| compound | symmetry | case | functional | remark | result | expt. |
|---|---|---|---|---|---|---|
| neodymium palladium silicide NdPd2Si2 | I4/mmm | +2.4% (001) biaxial strain | WC | - | density of states within about 0.2 eV of the Fermi level 3.383 states/eV per atom; spin polarisation near the Fermi level 83.10 %; largest spin moment on one atom 3.200 μB | - |
| Al3As2Sb | I-4m2 | -1.5% uniaxial strain along [001] | r²SCAN+D3(BJ) | - | electron effective mass 0.35 m_e | - |
| gallium scandium oxide Ga3ScO6 | R3 | - | GFN1-xTB (tight binding) | without LO-TO splitting | highest zone-center phonon 591 cm-1 | - |
| aluminum bismuth oxide AlBiO4 | P3121 | - | HSE06@PBE | - | computed band gap 2.81 eV | - |
| Ga3AlAs4 | Cm | -1% biaxial strain in the (001) plane | HSE06@PBE | - | computed smallest direct gap 1.532 eV | Ga0.75Al0.25As (alloy, F-43m): band gap = 1.81 eV (film, 300 K, direct, reflectivity) |
| delta-TaN | Fm-3m | - | AM05 | - | volume 10.4 Å³/atom | TaN (P6/mmm): volume = 11.28 Å³/atom (diffraction) |
| yttrium lutetium gallium nitride Y2Lu5GaN8 | P4/mmm | - | r2SCAN meta-GGA | - | electron effective mass 0.21 m_e | - |
| Mg-In compound MgIn | P4/mmm | -2% (110) biaxial strain | AM05 | - | density of states within about 0.2 eV of the Fermi level 0.383 states/eV per atom; mean Fermi velocity 13.11 10⁵ m/s; mean in-plane stress, positive in tension -2.029 GPa | - |